crystal & symmetry & case & functional & volume per atom [Å3/atom] & measured \\
\hline
η-Sn4Au & Ccce & (010)-plane biaxial strain: +0.75% & PET-MAD-S 1.6 (machine-learned potential) & 25.7 & unstrained Sn4Au (Aea2): volume = 24.84 Å³/atom (diffraction) \\
monoclinic Cd6S3Se2Te & Cm & - & PET-OMAD-S (machine-learned potential) & 27.3 & - \\
cubic In3BP4 & P-43m & - & PBE+D3 & 21.9 & - \\
monoclinic ZnCd2CaO4 & Pm & - & SevenNet-0 (machine-learned potential) & 16.0 & - \\
tetragonal In2NAs & P-4m2 & - & DFT-PBEsol & 21.1 & - \\
body-centered cubic Ba & - & - & WC & 58.1 & volume = 63.44 Å³/atom (300 K, diffraction) \\
cubic ZnY & Fm-3m & - & DFT (LDA) & 23.7 & ZnY (Pm-3m): volume = 22.56 Å³/atom (diffraction) \\
calcite-type InBO3 & - & (0001)-plane biaxial strain: -0.5% & DFT-PBEsol & 10.5 & unstrained InBO3 (R-3c): volume = 10.36 Å³/atom (296 K, diffraction) \\
Ge2SSe & R-3m & - & PET-OMat-S (machine-learned potential) & 21.4 & - \\
monoclinic Hg3S2Se & Cm & - & Stillinger-Weber (force field) & 26.1 & - \\
Si2GeSn & P-4m2 & -1% uniaxial strain along [001] & GFN1-xTB (tight binding) & 24.9 & - \\
CuAu-ordered AlGaN2 & P-4m2 & - & SevenNet-l3i5+D3(BJ) (machine-learned potential) & 10.9 & - \\
orthorhombic V3NbO8 & Pmmm & - & SevenNet-0 (machine-learned potential) & 11.1 & - \\
cubic CrNaCs2F6 & Fm-3m & - & MACE-MPA-0 (machine-learned potential) & 17.7 & CrNaCs2F6 (R-3m): volume = 17.06 Å³/atom (diffraction) \\
hexagonal MoZrS4 & P-6m2 & -1.5% axial strain in the [11-20] direction & PBE+D3(BJ) & 19.2 & - \\
rhombohedral Zn3BeS4 & R3m & - & DFT-PBEsol & 18.0 & - \\
rhombohedral WTiLi2O6 & R3 & - & DFT-PBE & 10.3 & - \\
tetragonal NbTaSrLi2O7 & I4mm & - & MACE-MPA-0 (machine-learned potential) & 12.4 & - \\
Ru & Im-3m & - & DFT-PBEsol & 13.8 & Ru (P63/mmc): volume = 13.57 Å³/atom (diffraction) \\
rhombohedral AlGaP2 & R3m & (11-20)-plane biaxial strain: -1.5% & DFT (LDA) & 19.5 & - \\
orthorhombic TiHfN & Cmmm & -0.5% axial strain in the [100] direction & DFT-r2SCAN & 13.7 & - \\
L10 PdFe & - & - & EAM (force field) & 13.4 & - \\
Ge2STe & P4/mmm & at 6 GPa & SevenNet-l3i5 (machine-learned potential) & 21.8 & - \\
orthorhombic SnZr2HfO8 & Amm2 & - & DFT-PBE & 11.6 & - \\
rhombohedral Ge3Si5C5Sn3 & R3m & - & DFT-PBE & 16.7 & - \\
rhombohedral Sc2Se2Te & R-3m & - & rev-vdW-DF2 & 26.2 & - \\
CdSnO3 & R32 & - & DFT-PBEsol & 12.9 & - \\
FeCd13 & C2/m & +1.5% uniaxial strain along [010] & PET-OMat-S (machine-learned potential) & 21.9 & - \\
hexagonal AuScGe & P6_3mc & - & DFT-PBE & 19.0 & volume = 18.34 Å³/atom (diffraction) \\
rhombohedral NbBiLi2O6 & R-3 & - & PET-OMat-S (machine-learned potential) & 11.7 & - \\
hexagonal MgNi4Ge & P-6m2 & - & vdW-DF & 12.8 & - \\
cubic ZnCd3S4 & P-43m & - & PET-OMat-S (machine-learned potential) & 24.5 & - \\